## GaOsBa2O6 (Fm-3m)
DFT (LDA) results
remark: not the ground state
total magnetic moment per atom: 0.25 μB per atom

## ordered In0.2Al0.8P (R3m), -1% uniaxial strain along [0001]
DFT-PBEsol results
harmonic average of the effective mass of holes over crystal directions: 0.361 m0
strain energy per atom: 0.909 meV per atom
uniaxial stress (tension positive): -1.361 GPa

## Sn8AuCo (C222), on the lattice of PdAuSn8
WC results
computed band gap Eg: 0.00 eV

## Si2CN4 (Aea2), +1.2% biaxial strain in the (001) plane
MACE-MPA-0+D3(BJ) (machine-learned potential) results
strain energy per atom: 4.976 meV per atom
mean biaxial stress (tension positive): 4.901 GPa

## ScMg4Na (F-43m), +2.4% uniaxial strain along [111]
SevenNet-0 (machine-learned potential) results
strain energy per atom: 1.633 meV per atom
uniaxial stress (tension positive): 0.853 GPa

## rock-salt NaBr (Fm-3m)
PBE0@PBE results
computed minimum vertical band gap: 6.112 eV
observed: band gap = 7.5 eV (NaCl structure)

## SnVSe2S2 (P3m1)
PBE+D3(BJ) results
cell length a: 3.555 Å
c-axis lattice parameter: 11.55 Å
calculated density: 5.146 g/cm^3
average nearest-neighbor distance ⟨dNN⟩: 2.519 Å
shortest V–neighbor distance in the first coordination shell: 2.395 Å
d_max from V to its first coordination shell: 2.564 Å

## PbTi2CN2 (P3m1)
PET-OMat-S (machine-learned potential) results
cell volume per atom: 12.9 Å3/atom

## MgCd2Se3 (P63mc)
DFT (LDA) results
computed band gap Eg: 0.74 eV

## AgCaAs (P6_3/mmc), +2% uniaxial strain along [11-20]
mBJ results
computed minimum vertical band gap: 0.265 eV

## TaRuCo2 (P4/mmm), +1.8% shear strain between [110] and [001]
DFT (r2SCAN) results
D(E) averaged from about 0.2 eV below to about 0.2 eV above EF: 0.902 states/eV per atom
⟨vF⟩: 3.434 10⁵ m/s
strain energy per atom: 2.384 meV per atom
shear stress τ: 3.331 GPa

## Mg2CaSb2 (P-3m1)
DFT-PBE results
lowest zone-center optical phonon frequency (negative if imaginary): 74.81 cm^-1
average ε∞: 10.67
mean long-wavelength refractive index: 3.267

## Zr2TiPdSi4 (Pm), -2.4% biaxial strain in the (010) plane
DFT-PBEsol results
D(E) averaged from about 0.2 eV below to about 0.2 eV above EF: 0.579 states/eV per atom
strain energy per atom: 13.56 meV per atom
mean biaxial stress (tension positive): -5.723 GPa

## B2NP (R3m), +3% biaxial strain in the (0001) plane, other dimensions held
GFN1-xTB (tight binding) results
computed band gap Eg: 0.78 eV

## NiFeMn (Cm)
SCAN results
remark: doubtful: it includes the strain energy of another functional's geometry
formation energy: 0.09 eV/atom

## CrTaC2 (R-3m)
DFT-PBE results
remark: doubtful: it includes the strain energy of another functional's geometry
formation energy: -0.22 eV/atom

## alpha-NiS (P6_3/mmc), +3.6% biaxial strain in the (0001) plane, other dimensions held
DFT (r2SCAN) results
D(E) averaged from about 0.2 eV below to about 0.2 eV above EF: 0.694 states/eV per atom
⟨vF⟩: 3.279 10⁵ m/s
strain energy per atom: 32.74 meV per atom
mean biaxial stress (tension positive): 10.20 GPa

## AlLa3P (Pm-3m)
DFT-PBE results
K0: 48 GPa

## ilmenite-type MnGeO3 (R-3), +1.6% biaxial strain in the (0001) plane
DFT-PBEsol results
strain perpendicular to the (0001) plane: -1.434 %

## TlSe-type In0.5Ga0.5Se (I4/mcm)
DFT (LDA) results
remark: doubtful: it includes the strain energy of another functional's geometry
formation energy: -0.44 eV/atom

## AlGaB2N4 (Cm), +1.2% biaxial strain in the (001) plane
DFT-PBEsol results
cell length a: 10.64 Å
lattice parameter b: 2.860 Å
c-axis lattice parameter: 5.007 Å
calculated density: 4.304 g/cm^3
average nearest-neighbor distance ⟨dNN⟩: 1.673 Å
shortest N–neighbor distance in the first coordination shell: 1.515 Å

## thenardite (Na2SO4), +4.5% biaxial strain in the (001) plane, other dimensions held
DFT-PBEsol results
remark: doubtful
harmonic average of the effective mass of holes over crystal directions: 7.477 m0

## AlLiK8P4 (C2/m), +1% biaxial strain in the (010) plane
SevenNet-l3i5 (machine-learned potential) results
strain energy per atom: 0.582 meV per atom
mean biaxial stress (tension positive): 0.248 GPa

## ZnSn3O4 (Pmm2), -2.25% biaxial strain in the (001) plane
PBE+D3(BJ) results
cell volume per atom: 16.7 Å3/atom

## SiO2 (P6222), +2.4% biaxial strain in the (0001) plane
DFT-PBE results
lowest zone-center optical phonon frequency (negative if imaginary): 40.56 cm^-1
average ε∞: 2.353
observed: unstrained SiO2 (phase not stated): electronic permittivity = 2.3 (square of refractive index)

## ordered Zr0.5Ti0.5S2 (P-6m2)
rev-vdW-DF2 results
cell volume per atom: 20.7 Å3/atom

## WAgO3 (Pm-3m)
DFT-PBEsol results
D(E) averaged from about 0.2 eV below to about 0.2 eV above EF: 0.224 states/eV per atom

## VSc (R-3m)
MACE-MPA-0 (machine-learned potential) results
lowest zone-center optical phonon frequency (negative if imaginary): 33.09 cm^-1

## TaTi (Cmmm)
DFT-PBE results
remark: doubtful: it includes the strain energy of another functional's geometry
formation energy: 0.07 eV/atom

## Mg2SnSiO6 (R3)
SevenNet-0 (machine-learned potential) results
cell volume per atom: 10.4 Å3/atom

## CrCuAsCl (R3m)
DFT-PBE results
calculated density: 4.908 g/cm^3
average nearest-neighbor distance ⟨dNN⟩: 2.385 Å
cell length a: 3.597 Å
c-axis lattice parameter: 20.47 Å
⟨d⟩ from the Cl site to its 6 NNs: 2.642 Å

## Cu2S (Pn-3m)
SevenNet-0+D3(BJ) (machine-learned potential) results
cell volume per atom: 19.2 Å3/atom
observed: Cu2S (P43212): volume = 15.02 Å³/atom (diffraction)